Simulation summary

| Compound | Space group | Case | Theory | Remark | Result | experiment |
|---|---|---|---|---|---|---|
| Cu2PbS2Te | Imm2 | - | PBEsol | - | density 6.369 g/cm³; average nearest-neighbor distance 2.380 Å; length of lattice vector a 3.898 Å; unit-cell parameter b 13.45 Å; c-axis lattice parameter 5.233 Å; mean Pb-site bond distance (CN = 2) 2.819 Å | - |
| Fe3Co4Ni5 | Pmm2 | - | PBEsol | - | length of lattice vector a 3.486 Å; unit-cell parameter b 3.486 Å; c-axis lattice parameter 10.44 Å; density 9.123 g/cm³; average nearest-neighbor distance 2.451 Å | - |
| InGa2Al2P5 | I-4m2 | - | PET-OMat-S (machine-learned potential) | - | average volume per atom 21.9 Å^3/atom | - |
| ordered Hf0.75Zr0.25O2 | P-4m2 | under biaxial strain of -3% in the (001) plane, other dimensions fixed | r2SCAN | doubtful | energy relative to the unstrained structure 43.90 meV per atom | - |
| PdRuF6 | P3 | - | optPBE-vdW | doubtful: a missing or small moment may come from starting with too little spin, or none | electronic DOS in a window of about ±0.4 eV centered on the Fermi energy 0.655 states/eV per atom; spin polarization near the Fermi level -22.27 %; maximum local spin moment 1.230 Bohr magnetons | - |
| PbSiP2 | I-42d | - | HSE06 | - | theoretical energy gap 0.29 eV | - |
| Li8SnGeO8 | Amm2 | +3% shear strain between [010] and [001] | GW (G0W0 from r2SCAN) | - | theoretical minimum direct band gap 5.992 eV; median energy of optical excitations 12.70 eV | - |
| VFePdNi | P2/m | - | SevenNet-0 (machine-learned potential) | without LO-TO splitting | top zone-centre optical mode 257 cm^-1 | - |
| LiH3N3C3Se3Cl | R3m | under an applied pressure of 4 GPa | PBEsol+D3(BJ) | - | theoretical energy gap 0.61 eV | - |
| LaIrSi | P2_13 | under an applied pressure of 0.5 GPa | OFR2 | - | electronic DOS in a window of about ±0.4 eV centered on the Fermi energy 0.389 states/eV per atom | - |
| ordered Ba0.25Ca0.75O | Cmmm | - | r2SCAN | - | formation energy from the elements -3.03 eV per atom | - |
| Co6PdPt3Ni4 | P1 | - | HSE06 | - | net magnetic moment μ 1.24 μB per atom | - |
| Ta2FeIr3 | Cmmm | on the lattice of V2FeIr3 | PBEsol+DMFT | - | largest screened d-shell local moment in the paramagnetic phase 0.381 Bohr magnetons; largest instantaneous d-electron local moment 1.788 Bohr magnetons; quasiparticle mass enhancement 1.285 | - |
| Ta8Co2AlGa | P422 | - | PBEsol | - | average volume per atom 16.0 Å^3/atom | - |
| ordered LaAl0.75In0.25 | C2/m | - | HSE06 | - | electronic DOS in a window of about ±0.2 eV centered on the Fermi energy 0.403 states/eV per atom; Hill-averaged shear modulus GH 35.63 GPa; VRH-averaged elastic modulus E 87.79 GPa; Poisson's ratio νH in the Hill approximation 0.232; polycrystalline longitudinal sound velocity 4.247 km s⁻¹; polycrystalline shear wave velocity 2.508 km s⁻¹ | - |
| copper(I) vanadate (Cu3VO4) | P-3m1 | - | r2SCAN+D3(BJ) | - | density 5.293 g/cm³; average nearest-neighbor distance 1.797 Å; length of lattice vector a 6.519 Å; c-axis lattice parameter 5.210 Å; mean V-site bond distance (CN = 4) 1.735 Å | - |
| Ga2AlTe4 | Aem2 | - | PBEsol | - | electronic DOS in a window of about ±0.4 eV centered on the Fermi energy 0.260 states/eV per atom; E − E(I-42m ordering) 19.81 meV per atom | - |
| SnAs2O7 | P6_3/m | - | SevenNet-0+D3(BJ) (machine-learned potential) | without LO-TO splitting | top zone-centre optical mode 1008 cm^-1 | - |
| LiNaSO4 | I-4 | - | MACE-MPA-0 (machine-learned potential) | - | average volume per atom 14.2 Å^3/atom | LiNaSO4 (P31c): volume = 11.83 Å³/atom (296 K, diffraction) |
| Ti2TaNi | Ama2 | - | r2SCAN | - | density 9.096 g/cm³; average nearest-neighbor distance 2.550 Å; length of lattice vector a 4.936 Å; unit-cell parameter b 7.056 Å; c-axis lattice parameter 7.032 Å; mean Ni-site bond distance (CN = 12) 2.776 Å | - |
| Sr2CuO3 | Immm | +3% biaxial strain in the (100) plane | BEEF-vdW | - | average volume per atom 15.9 Å^3/atom | unstrained Sr2CuO3 (Immm): volume = 14.54 Å³/atom (diffraction) |
| BaSrSc4O8 | P-31m | with the lattice vectors of BaSrAl4O8 | HSE06 | - | average nearest-neighbor distance 1.985 Å; mean Sc-site bond distance (CN = 4) 1.887 Å | - |
| PbGe3Te4 | R3m | - | HSE06 | - | length of lattice vector a 8.574 Å; c-axis lattice parameter 11.48 Å; density 6.378 g/cm³; average nearest-neighbor distance 2.849 Å; min. Pb–1NN distance 3.053 Å; distance from lead to the furthest atom in its first coordination sphere 3.221 Å | - |
| La2Ir3CuAl4 | P-4m2 | - | optPBE-vdW | - | average volume per atom 19.3 Å^3/atom | - |